{"formula": "WPtCu", "sg": "P-6m2, No. 187", "xc": "PET-OMAD-S (machine-learned potential)", "remark": "without LO-TO splitting", "maximum zone-center phonon frequency (no LO-TO splitting) [cm⁻¹]": 266}
{"formula": "SrMn2C2", "sg": "I4/mmm, No. 139", "xc": "MACE-MPA-0 (machine-learned potential)", "remark": "without LO-TO splitting", "maximum zone-center phonon frequency (no LO-TO splitting) [cm⁻¹]": 546}
{"formula": "ordered BeTe0.75Se0.25", "sg": "Amm2, No. 38", "xc": "PET-MAD-S 1.6+D3(BJ) (machine-learned potential)", "remark": "without LO-TO splitting", "maximum zone-center phonon frequency (no LO-TO splitting) [cm⁻¹]": 525}
{"formula": "rock-salt InN", "sg": "Fm-3m", "case": "+1% uniaxial strain along [111]", "xc": "r2SCAN", "remark": "without LO-TO splitting", "maximum zone-center phonon frequency (no LO-TO splitting) [cm⁻¹]": 276, "experiment": "InN (F-43m): highest zone-centre phonon 457 cm⁻¹ (film, Raman scattering)"}
{"formula": "Mg3NSb", "sg": "Pm-3m", "case": "at 4 GPa", "xc": "PBEsol", "remark": "without LO-TO splitting", "maximum zone-center phonon frequency (no LO-TO splitting) [cm⁻¹]": 497}
{"formula": "ordered GaP0.6Sb0.4", "sg": "R3m, No. 160", "case": "uniaxially strained by -0.8% along [11-20]", "xc": "SevenNet-0 (machine-learned potential)", "remark": "without LO-TO splitting", "maximum zone-center phonon frequency (no LO-TO splitting) [cm⁻¹]": 340}
{"formula": "VPt3", "sg": "Pm-3m, No. 221", "xc": "PBEsol", "remark": "without LO-TO splitting", "maximum zone-center phonon frequency (no LO-TO splitting) [cm⁻¹]": 186}
{"formula": "Mn", "sg": "R-3m, No. 166", "case": "+2% equibiaxial strain in (0001)", "xc": "HSE06", "remark": "without LO-TO splitting", "maximum zone-center phonon frequency (no LO-TO splitting) [cm⁻¹]": 274}
{"formula": "ZrWSe3Te", "sg": "P3m1, No. 156", "case": "under 4 GPa", "xc": "r²SCAN+rVV10", "remark": "without LO-TO splitting", "maximum zone-center phonon frequency (no LO-TO splitting) [cm⁻¹]": 302}
{"formula": "Cs4BiAsSb4", "sg": "Fmm2", "xc": "PBEsol", "remark": "without LO-TO splitting", "maximum zone-center phonon frequency (no LO-TO splitting) [cm⁻¹]": 230}
{"formula": "NiSi2", "sg": "Fm-3m", "xc": "GFN1-xTB (tight binding)", "remark": "without LO-TO splitting", "maximum zone-center phonon frequency (no LO-TO splitting) [cm⁻¹]": 185}
{"formula": "Pb3Sn2SeTe4", "sg": "I4mm, No. 107", "case": "under uniaxial strain of +2.4% in the [100] direction, other dimensions fixed", "xc": "PBEsol", "remark": "without LO-TO splitting", "maximum zone-center phonon frequency (no LO-TO splitting) [cm⁻¹]": 122}
{"formula": "CsScGeBr3Cl3", "sg": "P1, No. 1", "xc": "PBEsol", "remark": "without LO-TO splitting", "maximum zone-center phonon frequency (no LO-TO splitting) [cm⁻¹]": 298}
{"formula": "TiMoPd", "sg": "P4/nmm", "case": "on the lattice of VMoPd", "xc": "PET-OMAD-S (machine-learned potential)", "remark": "without LO-TO splitting", "maximum zone-center phonon frequency (no LO-TO splitting) [cm⁻¹]": 301}
{"formula": "CrSbF6", "sg": "R-3", "case": "+1.5% shear strain between [1-100] and [0001]", "xc": "HSE06", "remark": "without LO-TO splitting", "maximum zone-center phonon frequency (no LO-TO splitting) [cm⁻¹]": 596}
{"formula": "AgCuCdSiS4", "sg": "I-4", "xc": "r2SCAN", "remark": "without LO-TO splitting", "maximum zone-center phonon frequency (no LO-TO splitting) [cm⁻¹]": 497}
{"formula": "LaCuAl3", "sg": "I4mm, No. 107", "xc": "r2SCAN", "remark": "without LO-TO splitting", "maximum zone-center phonon frequency (no LO-TO splitting) [cm⁻¹]": 329}
{"formula": "Bi2ScAlO6", "sg": "R3, No. 146", "case": "-0.75% equibiaxial strain in (0001)", "xc": "r2SCAN", "remark": "without LO-TO splitting", "maximum zone-center phonon frequency (no LO-TO splitting) [cm⁻¹]": 725}
{"formula": "W2IrRh", "sg": "Cmmm, No. 65", "xc": "PET-MAD-S 1.6 (machine-learned potential)", "remark": "without LO-TO splitting", "maximum zone-center phonon frequency (no LO-TO splitting) [cm⁻¹]": 216}
{"formula": "SrMoO4", "sg": "R-3m, No. 166", "case": "constrained to the SrUO4 lattice", "xc": "N12", "remark": "without LO-TO splitting", "maximum zone-center phonon frequency (no LO-TO splitting) [cm⁻¹]": 746, "experiment": "unstrained SrMoO4 (I41/a): highest zone-centre phonon 888 cm⁻¹ (spontaneous Raman)"}
{"formula": "ordered Sn0.25Ge0.75", "sg": "R-3m, No. 166", "xc": "SevenNet-l3i5 (machine-learned potential)", "remark": "without LO-TO splitting", "maximum zone-center phonon frequency (no LO-TO splitting) [cm⁻¹]": 220}
{"formula": "CaZn2PBr3", "sg": "Pm, No. 6", "xc": "PET-OMAD-S+D3(BJ) (machine-learned potential)", "remark": "without LO-TO splitting", "maximum zone-center phonon frequency (no LO-TO splitting) [cm⁻¹]": 375}
{"formula": "Mg2ZnCdSn2O8", "sg": "Imm2", "xc": "r2SCAN", "remark": "without LO-TO splitting", "maximum zone-center phonon frequency (no LO-TO splitting) [cm⁻¹]": 692}
{"formula": "ordered GaTe0.5S0.5", "sg": "P6_3mc, No. 186", "case": "under 1 GPa", "xc": "PET-OMat-S+D3(BJ) (machine-learned potential)", "remark": "without LO-TO splitting", "maximum zone-center phonon frequency (no LO-TO splitting) [cm⁻¹]": 309}